Calculated properties

When the (100) surface plane of orthorhombic CuSe2 (thickness t = 5.0 Å) is calculated with optB88-vdW, the density of states within about 0.2 eV of the Fermi level is 0.593 states/eV per atom.
When a sheet of WMoO6 (Pmn21) (1 layer) is calculated with rVV10 (remark: doubtful), the ionization potential is 8.24 eV.
We ran MACE-MPA-0+D3(BJ) (machine-learned potential) on a two-dimensional structure of Hf1 S1 Se1 (P3m1, #156) (2 layers thick) and found that its cleavage energy is 0.43 J/m2.
When the point defect Bi_Te (next to 3 Cd and 1 Mg) in Cd1 Mg1 Te2 (P3m1, #156) (sublattice concentration 1/18) is calculated with PBE, the largest spin moment on one atom is 0.210 μB.
When the (010) surface plane of S3 Se1 Zn4 (Cm, #8) (thickness t = 5.8 Å) is calculated with PBEsol, the mean distance to the nearest neighbour is 2.283 Å, the distance between the film's outermost nuclei is 4.302 Å and the shortest distance between two atoms is 2.236 Å.
When the (110) surface plane of hawleyite (CdS) (thickness t = 4.2 Å) is calculated with PW91, the computed smallest direct gap is 2.060 eV. When bulk CdS (cubic, F-43m) is measured, the band gap is 2.5 eV (298 K).
We ran PBE on a two-dimensional structure of S2 Se4 Sn3 (C2/m, #12) (2 layers thick) and found that its ionization potential is 6.19 eV.
When the (010) surface of VWSi4 (Cmmm) (15.6 Å film) is calculated with PET-OMat-S (machine-learned potential), the surface energy is 2.20 J/m2.
When the (111) surface plane of α-Fe (thickness t = 9.8 Å) is calculated with PBE, the surface energy is 2.77 J/m2. In experiments on Fe (Im-3m), the mean surface energy is 1.95 J/m² (in ultra high vacuum or helium).
When a two-dimensional structure of Bi1 Ga1 Ge1 Se4 is calculated with HSE06, the ionization potential is 5.69 eV.
When the (001) surface plane of karrooite (MgTi2O5) (thickness t = 15.0 Å) is calculated with PBEsol, the electron affinity is 3.89 eV.
When the (100) surface plane of polar orthorhombic HfO2 (Pca21, #29) (thickness t = 5.2 Å) is calculated with HSE06@PBE, the computed band gap is 5.92 eV. Measurements on bulk HfO2 (amorphous) find a band gap of 5.7 eV (electron energy loss spectroscopy).
We ran PBE+D3(BJ) on 1T-HfSe2 and found that its computed band gap is 0.27 eV. Measurements on it find a band gap of 1.31 eV (20 K, transmittance and thermoreflectance).
When H2CoO2 (C2/m) is calculated with r2SCAN, the largest spin moment on one atom is 2.583 μB.
When Mn (Fm-3m) is calculated with MEAM (force field), the longitudinal speed of sound in a polycrystal is 5.094 km/s, the transverse speed of sound in a polycrystal is 2.333 km/s and the elastic Debye temperature is 337.1 K. In experiments on Mn (A12, I-43m), the longitudinal speed of sound is 5560 m/s and the transverse speed of sound is 3.28 km/s. In experiments on Mn (I-43m), the Debye temperature is 400 K (calorimetric, heat capacity Debye fit).
We ran PET-OMat-S (machine-learned potential) on Cd3 Se2 Te2 Zn1 (Cmm2, #35) and found that its bulk modulus is 41 GPa.